compound & symmetry & case & method & result & expt. \\
\hline
La2IrAuC & P4/mmm & - & DFT-r2SCAN & absorption of a small sphere in water (400 to 700 nm) 23 μm²/μm³; absorption of a small sphere in water (700 to 1350 nm) 7.5 μm²/μm³ & - \\
TiPt$_4$In & No. 63 & - & DFT-r2SCAN & states at the Fermi level per eV per atom of its element (Ti 3d) 0.55; states at the Fermi level per eV per atom of its element (Pt 5d) 0.37; states at the Fermi level per eV per atom of its element (In 5s) 0.025; states at the Fermi level per eV per atom of its element (In 5p) 0.28 & - \\
Y$_4$Pd$_3$Pt & No. 25 & - & DFT-r2SCAN & formation energy -1.0 eV/atom & - \\
Sr$_2$Ca$_7$ & No. 162 & - & DFT-r2SCAN & bulk modulus 16 GPa & - \\
MgHf$_4$Rh$_5$ & No. 123 & - & DFT-r2SCAN & permittivity at 633 nm (ε1) -2.9; permittivity at 633 nm (ε2) 11 & - \\
TeSe$_2$ & No. 5 & - & r2SCAN+rVV10 & volume 29 Å³/atom & - \\
CsYCo$_2$Br$_8$ & No. 12 & - & r2SCAN+U+rVV10 shifted to the HSE06 gap & refractive index at long wavelengths 1.80; electronic permittivity 3.24; refractive index at 589 nm 1.84; birefringence at long wavelengths 0.040; birefringence at 589 nm 0.046; Abbe number 26 & - \\
Sr$_2$H$_2$Po & No. 139 & - & DFT-r2SCAN & electron effective mass 0.37 m_e & - \\
Y$_2$Pd$_5$Cu$_2$Zn & No. 127 & - & DFT-r2SCAN & electrons per atom (filled shells, Y 4d) 2.0; band centre from the Fermi level (filled shells, Y 4d) -3.08 eV; electrons per atom (filled shells, Pd 4d) 9.4; band centre from the Fermi level (filled shells, Pd 4d) -3.17 eV; electrons per atom (filled shells, Cu 3d) 9.7; band centre from the Fermi level (filled shells, Cu 3d) -3.21 eV & - \\
Y4CPS2 & P2/m & - & DFT-r2SCAN & unscreened plasma energy of free electrons 3.91 eV; least unscreened plasma energy over polarisations 3.70 eV; lowest plasmon 1.29 eV; width of clear window above plasmon 0.33 eV; sunlight absorbed by an opaque piece 64 %; daylight through a 10 nm film 54 % & - \\
BaCu2Te2 & I4/mmm & - & r2SCAN+rVV10 & field gradient Vzz (Ba) -1.11 ×10²¹ V/m²; field gradient's asymmetry (Ba) 0.00; quadrupole coupling size (Ba) 6.32 MHz; highest NQR line (Ba) 3.16 MHz; field gradient Vzz (Cu) -0.08 ×10²¹ V/m²; field gradient's asymmetry (Cu) 0.00 & - \\
LaEu2TaO6 & C2/m & - & r2SCAN shifted to the HSE06 gap & calculated onset above band gap 0.07 eV; onset of direct absorption at 10 per μm 2.68 eV; direct absorption at 589 nm 1.7 per μm; efficiency of an ideal solar cell 0.5 μm thick by direct absorption 20.4 % & - \\
Cr4Al3 & I4/mmm & - & DFT-r2SCAN & mean interband ε2 from 800 to 2500 nm 18 & - \\
Nb2Mn4Al3C3 & C2/c & - & DFT-r2SCAN & electrons per atom (filled shells, C 2p) 3.3; band centre from the Fermi level (filled shells, C 2p) -4.87 eV & - \\
MgTi$_4$Se$_8$ & No. 166 & - & DFT-r2SCAN & formation energy -1.3 eV/atom & - \\
Sr$_2$Cu$_2$Si & No. 15 & - & DFT-r2SCAN & absorption of a small sphere in water (400 to 700 nm) 26 μm²/μm³; absorption of a small sphere in water (700 to 1350 nm) 5.6 μm²/μm³ & - \\
CsEu$_2$I$_5$ & No. 14 & - & r2SCAN+rVV10 & magnetisation 0.50 T & - \\
BaVSbO$_6$ & No. 163 & - & DFT-r2SCAN & field gradient Vzz (O) 5.27 ×10²¹ V/m²; field gradient's asymmetry (O) 0.35; quadrupole coupling size (O) 3.26 MHz; highest NQR line (O) 0.955 MHz & - \\
CsLuCuTe3 & P21/m & - & r2SCAN+rVV10 & volume 34 Å³/atom & - \\
WNi$_3$Rh$_2$ & No. 65 & - & DFT-r2SCAN & volume 12 Å³/atom & - \\
YScAgIn & No. 216 & - & DFT-r2SCAN & unscreened plasma energy of free electrons 2.90 eV; lowest plasmon 11.87 eV; plasmonic quality −ε1/ε2 at 633 nm 0.03; sunlight absorbed by an opaque piece 49 %; daylight through a 10 nm film 36 %; mean interband ε2 from 800 to 2500 nm 30 & - \\
Mg$_2$PdSn & No. 123 & - & DFT-r2SCAN & formation energy -0.4 eV/atom & - \\
Cs$_5$SbS$_4$F$_2$ & No. 38 & - & r2SCAN+rVV10 & nearest neighbours (Sb–S) 2.34 Å; nearest neighbours (Cs–F) 2.81 Å & - \\
ErPtIn & No. 189 & - & DFT-r2SCAN & volume 21 Å³/atom & volume = 20.89 Å³/atom (diffraction) \\
Ru$_4$GaAl$_3$ & No. 47 & recoil-free γ-ray resonance absorption by ruthenium-99 & DFT-r2SCAN & mean isomer shift against Ru metal -0.43 mm/s & - \\
Ba$_2$SrAu$_3$ & No. 164 & - & DFT-r2SCAN & width of hyperbolic range 0.00 eV; mean interband ε2 from 800 to 2500 nm 11 & - \\
Sc$_4$Ti$_2$Ga$_3$N$_3$ & No. 15 & - & DFT-r2SCAN & field gradient Vzz (Ti) 1.52 ×10²¹ V/m²; field gradient's asymmetry (Ti) 0.40; quadrupole coupling size (Ti) 9.08 MHz; highest NQR line (Ti) 1.91 MHz & - \\
LaMg5Sn2 & Immm & - & DFT-r2SCAN & states at Fermi level with spin-orbit coupling 0.38 per eV per atom & - \\
Ni$_2$CuAl & No. 139 & - & DFT-r2SCAN & plasma frequency 6.17 eV; rms Fermi velocity 7.47 ×10⁵ m/s; resistivity times mean free path 9.75 ×10⁻¹⁶ Ω m²; lowest plasma frequency 5.12 eV; highest plasma frequency 7.87 eV; resistivity times mean free path along best axis 6.00 ×10⁻¹⁶ Ω m² & - \\
Mg$_2$Hf$_4$Zr & No. 65 & - & DFT-r2SCAN & field gradient Vzz (Mg) -0.81 ×10²¹ V/m²; field gradient's asymmetry (Mg) 0.98; quadrupole coupling size (Mg) 3.90 MHz; highest NQR line (Mg) 1.04 MHz; field gradient Vzz (Zr) -3.44 ×10²¹ V/m²; field gradient's asymmetry (Zr) 0.15 & - \\
barium hexafluoroplumbate & No. 166 & - & DFT-r2SCAN & bulk over shear modulus 2.50; longitudinal sound speed 3.73 km/s; transverse sound speed 1.90 km/s; mean sound speed 2.13 km/s; Debye temperature 253 K; minimum lattice thermal conductivity 0.66 W/(m K) & - \\
CaPt$_4$In$_6$ & No. 187 & - & DFT-r2SCAN & interband ε2 (3 eV) 9.8; interband ε2 (5 eV) 6.2 & - \\